When ordered CdS₀.₅Te₀.₅ (space group P3m1) (+1.5% biaxial strain in the (0001) plane, other dimensions held) is calculated with hybrid DFT (HSE06), the calculated bandgap energy is 0.7 eV. When Sn3GeO8 (space group Cmmm) (-2% uniaxial strain along [001]) is calculated with HSE06@PBE, the calculated bandgap energy is 2.5 eV. When LiC (space group Immm) (+2% biaxial strain in the (010) plane) is calculated with DFT (PBE), the calculated bandgap energy is 3.4 eV. When InGaAlN₃ (space group P3m1) is calculated with GW (G₀W₀@PBE), the calculated bandgap energy is 2.1 eV. When Mg2Zn3O5 (space group Cm) is calculated with HSE06@PBE, the calculated bandgap energy is 3.5 eV. Experiment gives Zn0.6Mg0.4O (alloy, wurtzite, P63mc) an optical gap of 4.35 eV (film, 298 K, direct-gap plot, excitonic edge, barrier layer, optical transmittance). When Cs₂AuSbCl₆ (space group P4/mmm) (at 3 GPa) is calculated with optB88-vdW, the calculated bandgap energy is 0.0 eV. We ran GW (G₀W₀@PBE) on Ga₆P₅As (space group Pmm2) and found that its calculated bandgap energy is 2.0 eV. We ran DFT (PBEsol) on Ca₂InN (space group Cmcm) and found that its calculated bandgap energy is 0.0 eV. In experiments on Ca2InN (Cmcm), the band gap is 0 eV (a metal, no gap). When MnCdTe₂ (space group R3m) (at 1 GPa) is calculated with DFT-LDA (remark: not the ground state), the calculated bandgap energy is 0.2 eV. Experimentally, MnCdTe2 (alloy, F-43m) at ambient pressure has a band gap of 2.2 eV (293 K, optical absorption edge). We ran TPSS on C1b NiMnSb (+2.4% uniaxial strain along [001]) and found that its calculated bandgap energy is 0.0 eV. When unstrained NiMnSb (C1_b half-Heusler, F-43m) is measured, the band gap is 0 eV (metallic, no gap). When ordered Zr₀.₇₅Ti₀.₂₅C (space group Pm-3m) is calculated with optB88-vdW, the calculated bandgap energy is 0.0 eV. We ran DFT (PBEsol) on Sr₃TiMoO₇ (space group I4mm) (+3% biaxial strain in the (100) plane, other dimensions held) and found that its calculated bandgap energy is 0.0 eV. When Ag2InScO4 (space group P-3m1) (-1% biaxial strain in the (0001) plane) is calculated with r2SCAN+rVV10, the calculated bandgap energy is 1.2 eV. We ran DFT (r2SCAN) on HfAg₅Sn₂ (space group Pmm2) and found that its calculated bandgap energy is 0.0 eV. We ran optB88-vdW on FeAu4 (space group R-3m) and found that its calculated bandgap energy is 0.0 eV. When LaLuO3 (space group P3m1) is calculated with HSEsol, the calculated bandgap energy is 5.6 eV. Experimentally, LaLuO3 (perovskite, Pnma) has an optical gap of 5.6 eV. We ran WC on YGaAl₂N₄ (space group P-42m) (on the lattice of InGaAl2N4) and found that its calculated bandgap energy is 2.1 eV. We ran hybrid DFT (HSE06) on LuAl₃N₄ (space group P3m1) and found that its calculated bandgap energy is 4.0 eV. We ran WC on ordered In₀.₅Ga₀.₅P₀.₅Sb₀.₅ (space group P3m1) (+1.6% biaxial strain in the (0001) plane, other dimensions held) and found that its calculated bandgap energy is 0.0 eV. When α-molybdenum disilicide (space group I4/mmm) (-1.5% biaxial strain in the (110) plane) is calculated with DFT (r2SCAN), the calculated bandgap energy is 0.0 eV. We ran HSEsol on rutile hafnia (+1.2% uniaxial strain along [100]) and found that its calculated bandgap energy is 5.5 eV. When unstrained HfO2 (phase not stated) is measured, the band gap is 6.0 eV. When CeB₆ (cerium hexaboride) (space group Pm-3m) (-0.5% uniaxial strain along [111]) is calculated with DFT-LDA, the calculated bandgap energy is 0.0 eV. When GeTiO4 (space group Cmmm) (on the lattice of GeSiO4) is calculated with DFT (r2SCAN), the calculated bandgap energy is 2.0 eV. We ran PBE0@PBE on MgB₂Br₈ (space group P-3m1) and found that its calculated bandgap energy is 4.0 eV. When Nb₃MoSe₈ (space group Pmm2) (-1.5% biaxial strain in the (010) plane) is calculated with DFT (r2SCAN), the calculated bandgap energy is 0.0 eV. When niningerite (magnesium sulfide) is calculated with DFT (PBE), the calculated bandgap energy is 2.8 eV. When KLaTi₂O₆ (space group Pmm2) is calculated with DFT (r2SCAN), the calculated bandgap energy is 2.4 eV. When a 2D sheet of GeSe (germanium selenide) is calculated with DFT (PBEsol), the calculated bandgap energy is 0.8 eV. When InB₂N₃ (space group Cmcm) is calculated with DFT-LDA, the calculated bandgap energy is 0.5 eV. We ran DFT (PBE) on Au₄Cu₂Pd₃Sb₃ (space group P3m1) and found that its calculated bandgap energy is 0.0 eV. We ran LAK on ordered Ba₀.₅Ca₀.₅TiO₃ (space group P4/mmm) and found that its calculated bandgap energy is 2.4 eV. When Rb4Pd3Ni3S8 (space group C2) (+1% biaxial strain in the (001) plane) is calculated with hybrid DFT (HSE06), the calculated bandgap energy is 2.3 eV.